- Y2FeC4 (Ibam, no. 72): r²SCAN+rVV10 formation energy -0.37 eV per atom
- rhombohedral PbZrO3 (R3c, no. 161): an optimally tuned hybrid (PBE-based) tuned share of exact exchange at short range 20.0 %, spread of the Wannier function that it's tuned on 2.41 Å²
- RbHg2F6 (P4/m): r²SCANh calculated band gap 0.00 eV
- Cs3P7 (P4_1, no. 76): HSE06 calculated band gap 2.99 eV
- Sr2NiO2Cl2 (I4/mmm): PBE magnetic moment 0.13 μB per atom
- Cs2AgCuO2 (Pnnm, no. 58): r2SCAN volume 28.0 Å³ per atom
- Cs2NaBiCl6 (Fm-3m): r²SCAN+rVV10 volume 31.2 Å³ per atom; vs observed: volume = 31.87 Å³/atom (298 K, diffraction)
- Rb3CeF6 (Fm-3m, no. 225): r2SCAN volume 23.6 Å³ per atom
- BeCO3 (P6_3/m, no. 176): HSE06 calculated least direct gap 6.26 eV
- Mo3CS3 (P6_3/m, no. 176): PBE formation energy -0.48 eV per atom
- LiAgF4 (C2/c): HSE06 calculated band gap 3.40 eV
- Na2Be5P4 (P-4m2, no. 115): r2SCAN formation energy -0.44 eV per atom